Calculated properties

Crystal & Symmetry & System & Method & Remark & Result & expt. \\
\hline
AgBaGe3 & I4mm & - & DFT-PBEsol & - & out-of-plane (c-axis) ρλ product 82.81 10⁻¹⁶ Ω m² & - \\
SiGe4C & P3m1 & - & DFT-HSE06 & - & c33 227.5 GPa; c44 60.53 GPa; ν_VRH 0.227; Vickers hardness (empirical model) 9.383 GPa; polycrystalline longitudinal sound velocity 5.996 km s⁻¹; transverse acoustic velocity vT in polycrystalline form 3.563 km s⁻¹ & - \\
BaCuAlSi2 & I-4m2 & +1.6% uniaxial strain along [001], other dimensions held & DFT-HSE06 & - & lowest optical-branch frequency at the BZ center (negative for an imaginary mode) -27.49 cm^-1 & - \\
VNb5Hf2S12 & P1 & - & DFT-r2SCAN & doubtful & orientationally averaged effective hole mass (harmonic average) 6.477 m₀ & - \\
CuHf3N4 & Pm-3m & - & DFT-PBEsol & - & volume per atom 11.0 Å³/atom & - \\
MgZn3SSe3 & Pmm2 & - & DFT-PBEsol & - & static dielectric constant κ 9.3 & - \\
Li3SbS4 & I-42m & - & vdW-DF3-opt2 & - & formation energy from the elements -0.96 eV/atom & - \\
InB2P2Sb & P3m1 & - & PBEsol+SOC & - & density of states N(E) averaged over approximately EF ± 0.2 eV 0.136 states/eV per atom & - \\
CsPbBr3 (caesium lead bromide) & Cmcm & +1.2% (010) biaxial strain & DFT-PBEsol & - & volume per atom 37.3 Å³/atom & unstrained CsPbBr3 (Pnma): volume 39.83 Å³/atom (diffraction) \\
TaCu3 & Fm-3m & - & DFT-PBEsol & - & volume per atom 12.9 Å³/atom & - \\
SbGa3N3As & P3m1 & - & WC & - & density of states N(E) averaged over approximately EF ± 0.2 eV 0.247 states/eV per atom & - \\
Sc2PN & P4/mmm & - & HISS & - & calculated band-gap energy 0.00 eV & - \\
RuPb & Pm-3m & - & DFT-HSE06 & - & volume per atom 17.8 Å³/atom & - \\
HfZnSiO5 & C2/c & - & DFT-r2SCAN & - & lowest optical-branch frequency at the BZ center (negative for an imaginary mode) -114.6 cm^-1; average ε∞ 3.320; directionally averaged long-wavelength refractive index 1.822 & - \\
Mn2Fe4Al3Sn3 & Imm2 & - & MACE-MPA-0 (machine-learned potential) & - & transverse acoustic velocity vT in polycrystalline form 2.660 km s⁻¹; Debye temperature derived from elastic moduli 344.9 K & - \\
AuZrCl6 & P-1 & - & r2SCAN+D3(BJ) & without LO-TO splitting & highest Γ-point phonon frequency 344 cm^-1 & - \\